First-principles data

## CsCl-type TiFe, Co incorporated on the Fe sublattice, 12.5% Co
GGA-PBE results
density of states N(E) averaged over approximately E_F ± 0.4 eV: 0.474 states/eV per atom
spin polarization near the Fermi level: 20.44 %
net μ_spin per cell: 0.775 μ_B
largest on-site spin moment: 0.657 μ_B

## Ta2NbSi6 [C222], (001)-oriented surface, 19.8 Å film
GGA-PBE results
work function: 4.19 eV

## Hf2S3Se, neutral Hf monovacancy (next to 5 S and 1 Se) in a sheet, 36-atom cell
DFT-LDA results
IP: 6.53 eV

## LaFeSi [P4/nmm]
DFT-LDA results
density of states N(E) averaged over approximately E_F ± 0.2 eV: 0.896 states/eV per atom

## TaWS3Se [P3m1], As incorporated on the Se sublattice, 1 in 4
PBE+D3(BJ) results
ΔE_sub: 1.62 eV

## In3P2Sb [I-4m2], (100)-oriented surface, 8.8 Å film
GGA-PBEsol results
EA: 4.14 eV

## GaAlAs2 [P3m1], Pb incorporated on the Al sublattice (site 3 of 3), 1 in 12
GGA-PBEsol results
remark: doubtful: the moment doesn't fit the electron count, so bands are partly filled on this k-mesh
net μ_spin per cell: 0.556 μ_B
largest on-site spin moment: 0.068 μ_B

## SiGe [Pmma], neutral Si self-interstitial, 32-atom cell
vdW-DF results
computed maximum gap around the Fermi energy: 0.306 eV
computed energy gap between occupied and unoccupied states: 0.000 eV
measured: Si0.5Ge0.5 (alloy, amorphous): optical gap = 1.43 eV (film, hydrogenated a-Si,Ge:H, about 50 at.% Ge, magnetron sputtered, Tauc plot)

## L21 Co2FeGe
GGA-PBEsol results
atomic volume: 11.3 Å3/atom

## Cd3Zn2Se4Te [Cm]
PBE+D3 results
electron effective mass: 0.07 m_e

## zinc-blende titanium(IV) carbide
GGA-PBEsol results
atomic volume: 12.9 Å3/atom
measured: TiC (Fm-3m): volume = 10.13 Å³/atom (diffraction)

## Co5Pd2 [R-3m], Ni incorporated on the Co sublattice (site 1 of 3), 20% Ni
GGA-PBE results
a-axis length: 2.612 angstrom
lattice parameter c: 44.06 angstrom
average distance from the dopant site to its 12 nearest neighbors: 2.549 angstrom
change in cell volume per atom: 0.063 %

## Rb2SnBr5Cl [I4mm]
GGA-PBE results
remark: doubtful
hole effective mass (harmonic mean over directions): 1.289 m_e

## HfSn3Se8 [P2/m]
PBE+D3(BJ) results
E_f: -0.58 eV per atom

## L12 ScPt3, Zr incorporated on the Sc sublattice, 1 in 8
GGA-PBE results
ΔE_sub: -0.19 eV

## InGaS2 [R3m], sheet, 3 layers
PBE+D3(BJ) results
remark: doubtful
IP: 6.26 eV